Computed values

gamma AlTi by PBEsol → unit-cell parameter a 2.798 angstrom, c 4.031 angstrom, theoretical density 3.939 g/cm³, mean nearest-neighbour (NN) spacing 2.798 angstrom, shortest Al–neighbor distance in the first coordination shell 2.798 angstrom, distance from aluminum to the furthest atom in its first coordination sphere 2.824 angstrom [experiment: AlTi (tetragonal P4/mmm): a = 2.826, c = 4.074 Å (phase in multiphase Dy-doped Ti-Al alloy, XRD Rietveld refinement); AlTi (γ, P4/mmm): density 3.83 g/cm³]
tetragonal ruthenium tungsten nitride (RuWN) (P4/nmm, no. 129), in the ZrWN lattice by LDA → density of electronic states g(E) within roughly 0.2 eV on either side of the Fermi level 0.911 states/eV per atom
c-BAs, pressure: 6 GPa by PBE0@PBE → computed bandgap energy 2.41 eV [experiment: BAs (cubic (zinc blende), F-43m) at ambient pressure: band gap 1.82 eV (single crystal, 300 K, UV-visible absorption)]
tetragonal sodium zinc arsenide (NaZnAs) (P4/nmm, no. 129), biaxially strained by -2.25% in the (001) plane by PET-MAD-S 1.6+D3(BJ) (machine-learned potential) → elastic strain energy 7.154 meV per atom, half-trace of the in-plane stress tensor (compression negative) -2.746 GPa